At the r2SCAN+D3(BJ)-ATM level, a neutral Cd vacancy (next to 4 Se) in Cd5SSe4 [Imm2] (30-atom cell) shows a calculated largest E<sub>g</sub> near the Fermi energy of 1.184 eV and a calculated gap between the highest occupied and lowest unoccupied levels of 0.000 eV.
At the HSE06 level, YScSi2O7 [C2/m] shows a calculated largest E<sub>g</sub> near the Fermi energy of 6.587 eV and a calculated gap between the highest occupied and lowest unoccupied levels of 6.587 eV.
At the rSCAN level, neutral antisite P on the Al sublattice in zinc-blende aluminum phosphide (32 atoms per supercell) shows a calculated largest E<sub>g</sub> near the Fermi energy of 1.260 eV and a calculated gap between the highest occupied and lowest unoccupied levels of 0.123 eV. In the lab, undoped AlP (F-43m) shows a band gap of 2.45 eV (300 K).
At the PBEsol level, In substituting for Pb in PbCdS2 [R-3m] (1 in 7) shows a calculated largest E<sub>g</sub> near the Fermi energy of 0.329 eV and a calculated gap between the highest occupied and lowest unoccupied levels of 0.000 eV.
According to LDA, Bi substituting for As (site 4 of 4) in GaAlAs2 [Cm] (under -0.8% of biaxial strain in the (100) plane ({0001} on the underlying hexagonal axes), 1 in 16) has a calculated largest E<sub>g</sub> near the Fermi energy of 0.435 eV and a calculated gap between the highest occupied and lowest unoccupied levels of 0.435 eV.
According to LDA, diamond (carbon) has a calculated largest E<sub>g</sub> near the Fermi energy of 4.228 eV and a calculated gap between the highest occupied and lowest unoccupied levels of 4.228 eV. In experiments on it, the band gap is 5.5 eV (diamond).
According to HSE06, In incorporated on the Mo sublattice in a sheet of MoS<sub>2</sub> (molybdenum disulfide) (1-in-12 replacement) (remark: doubtful: the step to a band edge, which was taken from another method's bands, may not hold here) has a calculated largest E<sub>g</sub> near the Fermi energy of 1.050 eV and a calculated gap between the highest occupied and lowest unoccupied levels of 1.050 eV.
At the r2SCAN level, hexagonal Ga<sub>2</sub>InP<sub>3</sub> [No. 186] shows a calculated largest E<sub>g</sub> near the Fermi energy of 1.291 eV and a calculated gap between the highest occupied and lowest unoccupied levels of 1.291 eV.
According to HSE06@PBE, a neutral O monovacancy (site 1 of 2) in tetragonal HfO<sub>8</sub>Si<sub>2</sub>Zr [No. 119] (36 atoms per supercell) has a calculated largest E<sub>g</sub> near the Fermi energy of 4.180 eV and a calculated gap between the highest occupied and lowest unoccupied levels of 4.180 eV.
At the PBE level, a neutral O monovacancy (next to 3 Hf) in orthorhombic HfO<sub>4</sub>Sn [No. 31] (24 atoms per supercell) shows a calculated largest E<sub>g</sub> near the Fermi energy of 1.555 eV and a calculated gap between the highest occupied and lowest unoccupied levels of 0.000 eV.
According to WC, a neutral K monovacancy in trigonal H<sub>6</sub>KLaZn [No. 156] (54 atoms per supercell) has a calculated largest E<sub>g</sub> near the Fermi energy of 1.494 eV and a calculated gap between the highest occupied and lowest unoccupied levels of 0.000 eV.
According to PBEsol+D3, Br incorporated on the Se sublattice in rhombohedral CdMgSSe [No. 160] (x_Br = 14.3%) has a calculated largest E<sub>g</sub> near the Fermi energy of 1.682 eV and a calculated gap between the highest occupied and lowest unoccupied levels of 0.000 eV.
At the HSE06@PBE level, rhombohedral GaInS<sub>3</sub> [No. 155] (remark: doubtful) shows a calculated largest E<sub>g</sub> near the Fermi energy of 1.452 eV and a calculated gap between the highest occupied and lowest unoccupied levels of 1.452 eV. Measurements on GaInS3 (P61) find a band gap of 2.73 eV (imaging spectroscopic ellipsometry).
According to r2SCAN, a neutral Zn monovacancy in triclinic Cd<sub>3</sub>S<sub>2</sub>Se<sub>2</sub>Zn [No. 1] (32 atoms per supercell) (remark: doubtful: the moment doesn't fit the electron count, so bands are partly filled on this k-mesh) has a calculated largest E<sub>g</sub> near the Fermi energy of 1.403 eV and a calculated gap between the highest occupied and lowest unoccupied levels of 0.000 eV.
According to PBEsol, a sheet of BiSbTe3 has a calculated largest E<sub>g</sub> near the Fermi energy of 0.770 eV and a calculated gap between the highest occupied and lowest unoccupied levels of 0.770 eV.
According to PBE, a neutral Li interstitial in Al5P2As3 [R3m] (40-atom cell) has a calculated largest E<sub>g</sub> near the Fermi energy of 1.224 eV and a calculated gap between the highest occupied and lowest unoccupied levels of 0.000 eV.